Computed values

InAl3N4 (P3m1), -1% (0001) biaxial strain by GGA-PBEsol -> lattice strain perpendicular to the (0001) planes 0.576 %
CdSiSeTe2, sheet, +1% uniaxial strain in its plane, at right angles to a shortest lattice vector, other dimensions held by GGA-PBEsol (remark: doubtful) -> work function φ 4.78 eV
2H-CuInO2 by GGA-PBE -> ΔEf -1.11 eV per atom
ZrMoN2 (P-6m2) by PET-MAD-S 1.6 (machine-learned potential) -> ΔEf -1.07 eV per atom
Hf2Nb3CN4 (Cm), shear strain of +1.5% between the [001] and [010] directions by optB88-vdW -> density of states N(E) averaged over approximately EF ± 0.2 eV 0.368 states/eV per atom
AlGa3As4 (P1), Cm order with 42% unlike pairs by LDA -> a-axis lattice constant 3.970 Å, b lattice parameter 6.877 Å, unit-cell parameter c 7.653 Å, density 4.980 g/cm3, mean NN distance 2.435 Å
Al2Ti (Immm), fixed Al2Cu cell by GGA-PBEsol -> density of states N(E) averaged over approximately EF ± 0.2 eV 1.233 states/eV per atom, average electron speed at the Fermi level 2.672 10⁵ m/s
SnP3 (R-3m) by GGA-PBE (remark: without LO-TO splitting) -> highest Γ-point phonon frequency 391 cm-1
ZrGeO4 (Cmmm) by GGA-PBE -> calculated direct gap Eg,dir 1.420 eV
Ca3MgO4 (P4/mmm) by r²SCAN -> bulk modulus B 122 GPa
C (R-3m), +1% (0001) biaxial strain by rev-vdW-DF2 (remark: without LO-TO splitting) -> highest Γ-point phonon frequency 1520 cm-1 [experimental value: unstrained C (diamond, Fd-3m): highest zone-centre phonon = 1332 cm⁻¹ (single crystal, T2g, Raman)]
CaCuO2 (P4/mmm), -3% biaxial strain in the (100) plane by PET-MAD-S 1.6 (machine-learned potential) -> E_strain 17.09 meV atom⁻¹, average of the two in-plane principal stresses (tension taken as positive) -8.487 GPa
La2PdNiGa4 (Amm2), uniaxial [010] strain of +0.5% by GGA-PBEsol -> average volume per atom 20.0 Å³/atom
ZrSnS2Se2, freestanding sheet, uniaxial strain εxx = -2%, x ∥ shortest lattice vector by HSE03 (remark: doubtful) -> E_vac − E_CBM 6.15 eV
RuCoNiSi6 (P3m1), uniaxial [1-100] strain of -1% by SevenNet-l3i5 (machine-learned potential) -> E_strain 0.189 meV atom⁻¹, axial stress under uniaxial loading (tensile positive) -0.460 GPa
tetragonal ZrOS by GGA-PBEsol (remark: without LO-TO splitting) -> highest Γ-point phonon frequency 568 cm-1
α-Fe by RPBE -> average volume per atom 11.8 Å³/atom [experimental value: volume = 11.70 Å³/atom (8 K, diffraction)]
InAlTe2 (R-3m), uniaxial [11-20] strain of +2.4%, laterally clamped by GGA-PBEsol -> density of states N(E) averaged over approximately EF ± 0.2 eV 0.237 states/eV per atom, average electron speed at the Fermi level 6.793 10⁵ m/s, E_strain 3.700 meV atom⁻¹, axial stress under uniaxial loading (tensile positive) 1.712 GPa
Sc2LuAlO6 (R3) by SevenNet-0 (machine-learned potential) -> second-order elastic constant C44 85.35 GPa, Poisson's ratio νH in the Hill approximation 0.304, polycrystalline longitudinal sound velocity 7.182 km/s, vt (polycrystal) 3.808 km/s, elastic-constant Debye temperature TD 561.1 K
SnPbSi14 (P-42m) by GGA-PBEsol -> average volume per atom 21.8 Å³/atom
Mg2Hg2S3Se (R3m) by GGA-PBE -> density 5.020 g/cm3, mean NN distance 2.516 Å, a-axis lattice constant 4.198 Å, unit-cell parameter c 40.64 Å, average Mg-site bond length (4 nearest neighbors) 2.524 Å
Li4AlGa3O8 (P1), -1.2% (001) biaxial strain by HSE06@PBE -> calculated energy band gap 5.48 eV
Mn2STe (R-3m), uniaxial [0001] strain of -2.4% by GGA-PBEsol (remark: doubtful) -> density of states N(E) averaged over approximately EF ± 0.2 eV 0.239 states/eV per atom
Cd3Br4Cl2 (P-1), -3.6% biaxial strain in (100), no Poisson relaxation by r2SCAN+D3(BJ) -> E_strain 19.70 meV atom⁻¹, average of the two in-plane principal stresses (tension taken as positive) -3.130 GPa